{"compound": "Ru3Pt", "space_group": "Pm-3m", "method": "PBEsol", "density [g cm⁻³]": 15.10, "avg. NN distance r_NN [Å]": 2.686, "unit cell dimension a [Å]": 3.799, "mean bond length between the Ru site and its 12 nearest neighbours [Å]": 2.686}
{"compound": "Ge2 N4 Sn1", "space_group": "Imma, No. 74", "system": "-2% isotropic strain within the (001) plane", "method": "PET-OMAD-S (machine-learned potential)", "atomic volume [Å^3/atom]": 10.8}
{"compound": "fcc copper", "experiment": "volume = 11.83 Å³/atom (diffraction)", "method": "vdW-DF-cx", "atomic volume [Å^3/atom]": 11.5}
{"compound": "B1 N2 Sc1", "space_group": "Pmm2, No. 25", "method": "LDA", "remark": "doubtful: it includes the strain energy of another functional's geometry", "formation energy [eV/atom]": -1.07}
{"compound": "Ge1 Si2", "space_group": "C2/c, No. 15", "system": "-3.6% isotropic strain within the (001) plane", "method": "HSE06", "computed minimum direct band gap [eV]": 1.596}
{"compound": "ZnSiO3 (zinc metasilicate)", "space_group": "C2/m, No. 12", "experiment": "ZnSiO3 (C2/c): volume = 11.05 Å³/atom (diffraction)", "method": "rigid-ion Morse (force field)", "atomic volume [Å^3/atom]": 9.6}
{"compound": "Sc4Te2Se", "space_group": "R-3m", "system": "-3% biaxial strain in the (0001) plane, other dimensions held", "method": "PBEsol", "near-Fermi-level density of states (DOS, window half-width ≈ 0.2 eV) [states/eV per atom]": 0.923, "total energy per atom referenced to zero strain [meV per atom]": 20.54, "mean in-plane stress (negative in compression) [GPa]": -4.949}
{"compound": "PtAs2 (platinum diarsenide)", "space_group": "Pa-3, No. 205", "experiment": "volume = 17.70 Å³/atom (diffraction)", "method": "r2SCAN", "atomic volume [Å^3/atom]": 18.1}